Computed values

* NiAs-type BiPt: r2SCAN+rVV10 calculated E_gap 0.0 eV; vs expt.: band gap 0 eV (B8_1, a metal, no gap)
* BaSrFeH₆ in #216, in the BaCaFeH₆ lattice: HSE06 calculated E_gap 3.2 eV
* high cristobalite (SiO₂): HSEsol calculated E_gap 7.2 eV; vs expt.: SiO2 (phase not stated): band gap 9.0 eV (indirect)
* Ga₃AlAs₃Sb in #8, ε = +1.6% along [001], all other strain components zero: PBEsol calculated E_gap 0.2 eV
* InGa₂PSb₂ in #156: PBE+D3(BJ) calculated E_gap 0.0 eV
* wurtzite InN in #186: HSE06 calculated E_gap 0.6 eV; vs expt.: band gap 0.7 eV (photoluminescence)
* Na₂LiS₃ in #38: HSE06 calculated E_gap 1.6 eV
* anatase-type ZrO₂, in the SnO₂ lattice: HSEsol calculated E_gap 5.4 eV; vs expt.: unstrained ZrO2 (phase not stated): band gap 5.68 eV
* HfZr₃C₄ in #215: PBE0@PBE calculated E_gap 1.1 eV
* MgZnO₂ in #156, -0.75% biaxial strain parallel to (0001): HSE06@PBE calculated E_gap 3.6 eV; vs expt.: Mg0.5Zn0.5O (alloy): band gap 4.5 eV (film)
* L12 Pt₃Ga, ε = +4.5% along [001], all other strain components zero: PBEsol+SOC calculated E_gap 0.0 eV
* Al4C2Sn in R3m: PBE calculated E_gap 0.0 eV
* CuCl2, sheet, -3% uniaxial strain in its plane, at right angles to a shortest lattice vector: PBEsol+U (remark: doubtful: it relaxed to a cell whose proportions differ from the given one's by over 8%) calculated E_gap 1.0 eV
* Au₃Ag₂Sn in #12, -1.5% biaxial strain parallel to (001): PBEsol calculated E_gap 0.0 eV
* Sb₂TeSe in #156: LDA (VWN) (remark: doubtful: the gap is so narrow that the bands may be crossed or inverted) calculated E_gap 0.1 eV
* HfN in P63/mmc, +2.4% uniaxial strain along [0001]: revPBE calculated E_gap 0.0 eV; vs expt.: unstrained HfN (Fm-3m): band gap 0 eV (a metal, no gap)